Simulation summary

ilmenite-type ZnMnO3 by GGA-PBEsol -> magnetization M 0.00 μB per atom
Cu2MnF4 in P4122 by PBE+U -> magnetization M 0.00 μB per atom
YTiFe4 in F-43m by LDA (remark: doubtful) -> magnetization M 0.89 μB per atom
VSn3S6Se2 in P2/m by LDA -> magnetization M 0.06 μB per atom
MgCoO2 in Pmn21, biaxially strained by -1% in the (010) plane by AM05 -> magnetization M 0.75 μB per atom
FeAl4O7 in Cmcm by PBE+U -> magnetization M 0.33 μB per atom
AuCoF3 in R-3c by PBE+U -> magnetization M 0.60 μB per atom
MnFeTi2O6 in R3, at p = 1.5 GPa by r²SCAN -> magnetization M 0.10 μB per atom
V2Mn3Ga6 in Pmmn by GGA-PBE -> magnetization M 0.63 μB per atom
ScRuFe2O6 in R3 by GGA-PBE (remark: doubtful) -> magnetization M 0.10 μB per atom
CrTlIn2 in P42/mnm by GGA-PBE -> magnetization M 0.00 μB per atom
CoZnFe4O8 in F-43m by PBE+U -> magnetization M 1.21 μB per atom; vs measured: Co0.5Zn0.5Fe2O4 (alloy, Fd-3m): saturation moment per atom = 0.8286 μB (nanostructure, 4 K, VSM to 10 T)
LaNdCuO4 in I4mm, -2.4% uniaxial deformation along [110], cell otherwise fixed by GGA-PBE -> magnetization M 0.40 μB per atom
TiV3O8 in P2/m by revPBE -> magnetization M 0.25 μB per atom
cobalt in Fm-3m by r²SCAN -> magnetization M 1.88 μB per atom; vs measured: saturation moment per atom = 1.7 μB (fcc, bulk phase value)
Cr2OSeI2 in Pmm2 by rev-vdW-DF2 -> magnetization M 1.00 μB per atom
NbCr3C4 in C2/m, FM by GGA-PBE -> magnetization M 0.55 μB per atom
stannite copper manganese tin sulfide by r²SCAN -> magnetization M 0.62 μB per atom; vs measured: saturation moment per atom = 0.5875 μB (in a saturating field, 1.4 K, vibrating-sample magnetometry)
FeCo4Ni in P3m1 by r²SCAN -> magnetization M 1.70 μB per atom
KTiSe2 in R3m by LDA -> magnetization M 0.19 μB per atom
RuCoCuAl in F-43m by GGA-PBE -> magnetization M 0.40 μB per atom
CoAgCu in P3m1, under +1.5% shear between [11-20] and [0001] by AM05 -> magnetization M 0.00 μB per atom
vanadium(III) chloride, freestanding sheet, under an in-plane biaxial strain of +2.4% by BLYP -> magnetization M 0.50 μB per atom
MnPC in Pmm2 by GGA-PBEsol -> magnetization M 0.94 μB per atom
LaMnCo in Imma, under biaxial strain of +3% in the (001) plane, other dimensions fixed by GGA-PBE -> magnetization M 1.14 μB per atom
cesium manganese iodide in P63/mmc, under +1.2% shear between [1-100] and [0001] by GGA-PBE -> magnetization M 0.00 μB per atom
TiMoNi4 in F-43m by GGA-PBE -> magnetization M 0.37 μB per atom
VNiSi in F-43m by GGA-PBE -> magnetization M 0.30 μB per atom
Co3Cu4Pt in P3m1, biaxially strained by +0.8% in the (0001) plane by GGA-PBEsol -> magnetization M 0.60 μB per atom
Cs2MoNaF6 in Fm-3m, under biaxial strain of +2.4% in the (111) plane, other dimensions fixed by HSE06@PBE -> magnetization M 0.30 μB per atom
Ni3Ag4 in I4/mmm by LDA (VWN) (remark: doubtful: the run may have ended in a false, metastable or unconverged electronic or spin state) -> magnetization M 0.00 μB per atom
Ba3Sr2Cr5O14 in P-3m1 by PBE+U -> magnetization M 0.00 μB per atom